When a cadmium dopant on a mercury site (next to 4 Te) in Hg₃STe₂ (#156) (1 out of 12) is calculated with SCAN, the calculated gap between filled and empty levels is 0.000 eV.
In experiments on bulk PtSi (B31, Pnma), the band gap is 0 eV (a metal, no gap). When the (001) surface of orthorhombic PtSi (Pnma) (6.0 Å film) is calculated with PW91, the calculated band gap is 0.0 eV.
When the (112̄0) surface plane of GeSi₅C₂ (#160) (8.2-Å-thick slab) is calculated with PBE+D3(BJ), the calculated band gap is 0.0 eV.
As measured, LiI (Fm-3m) has an electron affinity of 1.4 eV. We ran RPBE on the (001) surface plane of rock-salt lithium iodide (5.9-Å-thick slab) and found that its electron affinity is 1.3 eV.
When the (001) surface plane of titanium cobalt silicide TiCoSi (#62) (13.8-Å-thick slab) is calculated with DFT-r2SCAN, the work function is 3.7 eV.
When KCl (Fm-3m) is measured, the band gap is 8.7 eV. We ran DFT-PBEsol on rock-salt KCl (Fm-3m) and found that its calculated band gap is 4.9 eV.
We ran WC on the (112̄0) surface plane of Ga₂NP (#156) (5.3-Å-thick slab) and found that its electron affinity is 4.4 eV.
When an indium dopant on a strontium site in cubic strontium difluoride (1 out of 8) is calculated with DFT-r2SCAN, the substitution energy is 6.4 eV.
We ran DFT-PBEsol on the (112̄0) surface plane of L11 NiCu (6.3-Å-thick slab) and found that its density of states within about 0.2 eV of the Fermi level is 1.070 states/eV per atom, its spin polarisation near the Fermi level is -52.74 % and its largest spin moment on one atom is 0.537 μB.
Experimentally, MoS2 (R3m) has a volume of 17.68 Å³/atom (diffraction). When rhombohedral molybdenum(IV) sulfide is calculated with MACE-MPA-0+D3(BJ) (machine-learned potential), the volume is 18 Å³ per atom.
We ran DFT (LDA) on a neutral Ge vacancy in Si2CGe (R3m) (28-atom cell, from the pure elements) (remark: doubtful: it includes the strain energy of another functional's geometry) and found that its formation energy is -0.3 eV.
Experiment gives CdGeP2 (chalcopyrite, I-42d) an electron affinity of 3.98 eV. When the (110) surface plane of chalcopyrite cadmium germanium diphosphide (#122) (4.0-Å-thick slab) is calculated with DFT-PBEsol, the electron affinity is 4.4 eV.
We ran DFT-PBEsol on the (112̄0) surface plane of gallium aluminum antimonide GaAl₃Sb₄ (#160) (8.7-Å-thick slab) and found that its electron affinity is 4.2 eV.
We ran DFT-r2SCAN on a neutral vacant nitrogen site in Ge₃N₄ (germanium(IV) nitride) (#220) (simulation box of 28 atoms) and found that its net spin moment of the cell is 1 μB and its largest spin moment on one atom is 0.129 μB.
When a slab model of the (110) surface of lead tin telluride PbSnTe₂ (~10 Å slab cut parallel to {100} of the cubic parent structure, with Ge occupying the outermost Sn sites) is calculated with DFT (LDA), the ionization potential is 4.8 eV.
We ran HSE06@PBE on Sb substituting for Ge (site 2 of 4) in Si2GeN4 (P1) (1 in 4) and found that its calculated widest gap near the Fermi level is 2.353 eV, its calculated gap between filled and empty levels is 1.169 eV, its net spin moment of the cell is 0.999 μB and its largest spin moment on one atom is 0.184 μB.
When Cs2LiGaH5F (Cm) is calculated with DFT-PBEsol, the mean electron effective mass is 0.44 electron masses.
We ran DFT-r2SCAN on the (010) surface plane of magnesium zinc oxide MgZn₂O₃ (#44) (4.8-Å-thick slab) and found that its electron affinity is 3.7 eV.
When an antimony dopant on a tellurium site in α-germanium monotelluride (+1% (0001) epitaxial strain, dopant fraction 1/16) is calculated with optB88-vdW (remark: doubtful: it includes the strain energy of another functional's geometry), the substitution energy is 1.0 eV.
We ran DFT-PBEsol on the yttrium scandium silicide Y₂Sc₂Si₃ (#187) and found that its lattice constant a is 4.714 Å and its lattice constant c is 8.941 Å.
When 2H-SiGe is calculated with DFT-PBE, the volume is 22 Å³ per atom.
We ran DFT-PBEsol on the (110) surface plane of hafnon (hafnium orthosilicate) (7.0-Å-thick slab) and found that its mean distance to the nearest neighbour is 1.730 Å, its distance between the film's outermost nuclei is 6.559 Å and its shortest distance between two atoms is 1.638 Å.
When the (110) surface of 3C-SiC (F-43m) (6.2 Å film, hydrogen-capped) is calculated with PET-OMat-S (machine-learned potential), the surface energy relative to the bulk and H2 molecules is -0.190 J/m².
We ran DFT-PBE on the (110) surface plane of beta-lithium aluminide (#227) (11.2-Å-thick slab) and found that its mean distance to the nearest neighbour is 2.722 Å, its distance between the film's outermost nuclei is 9.342 Å and its shortest distance between two atoms is 2.662 Å.
When a sulfur dopant on a fluorine site in GaF₃ (gallium trifluoride) (#167) (with 4.17% sulfur) is calculated with DFT-PBEsol, the lattice constant a is 5.053 Å, the lattice constant c is 13.38 Å, the mean distance from the doped site to its 2 nearest neighbours is 2.273 Å and the change in volume per atom is 4.650 %.
We ran DFT-PBE on the Cu-Ag-In-Sn compound CuAg₃In₃Sn (#25) and found that its formation energy is 0.0 eV per atom.
When a sheet of InSbTe3 (R3m) (1 layer) is calculated with SevenNet-l3i5 (machine-learned potential) (remark: doubtful: it includes the strain energy of another functional's geometry), the formation energy is -0.2 eV per atom.
We ran PET-OMAD-S (machine-learned potential) on In₄GaSb₂P₃ (#8) and found that its volume is 27 Å³ per atom.
When the (112̄0) surface plane of gold indium selenide AuInSe₂ (#160) (4.3-Å-thick slab) is calculated with DFT-PBEsol, the mean distance to the nearest neighbour is 2.509 Å, the distance between the film's outermost nuclei is 3.114 Å and the shortest distance between two atoms is 2.460 Å.
When the platinum nickel silicide PtNiSi₂ (#26) is calculated with AM05, the density of states within about 0.2 eV of the Fermi level is 0.232 states/eV per atom.
We ran DFT-PBE on the (112̄0) surface plane of magnesium cadmium zinc oxide MgCdZnO₃ (#156) (5.0-Å-thick slab) and found that its mean distance to the nearest neighbour is 1.954 Å, its distance between the film's outermost nuclei is 3.735 Å and its shortest distance between two atoms is 1.877 Å.
We ran DFT-PBE on GaAl5P6 (Pmm2) and found that its volume is 21 Å³ per atom.